Fe3RhTa4 [#123], +2.25% shear strain between [100] and [001] | r2SCAN meta-GGA | magnetic moment per atom 0.52 μB/atom
Li5HF4 [#166] | PET-MAD-S 1.6+D3(BJ) (machine-learned potential) | incompressibility 67 GPa
Cu4CoTa [#216] | SevenNet-l3i5 (machine-learned potential) | volume per atom 12.5 Å3/atom
Fe3Al [Fm-3m], -3.6% uniaxial strain along [111] | HISS (remark: doubtful: the cells may be in different spin or electronic states, so their differences needn't come from the stated change) | volume per atom 12.8 Å3/atom
Pt5Co2Fe [#74] | PET-OMat-S (machine-learned potential) | speed of sound (shear waves, polycrystal) 2.347 km s⁻¹ | ΘD (elastic) 319.8 K
AlLaP2O6 [#166] | HSE06 hybrid DFT (remark: doubtful) | reciprocal of the direction-averaged inverse hole effective mass 1.671 m₀
NiAs-type MgTe [P63/mmc], +1.5% biaxial strain in the (0001) plane | AM05 | theoretical Eg (direct) 1.558 eV; vs expt.: unstrained MgTe (F-43m): band gap 3.6 eV
VTiZrN3 [#156], -1.5% biaxial strain in the (11-20) plane | SCAN+rVV10 | average DOS within approximately ±0.2 eV of the Fermi level 0.498 states/eV per atom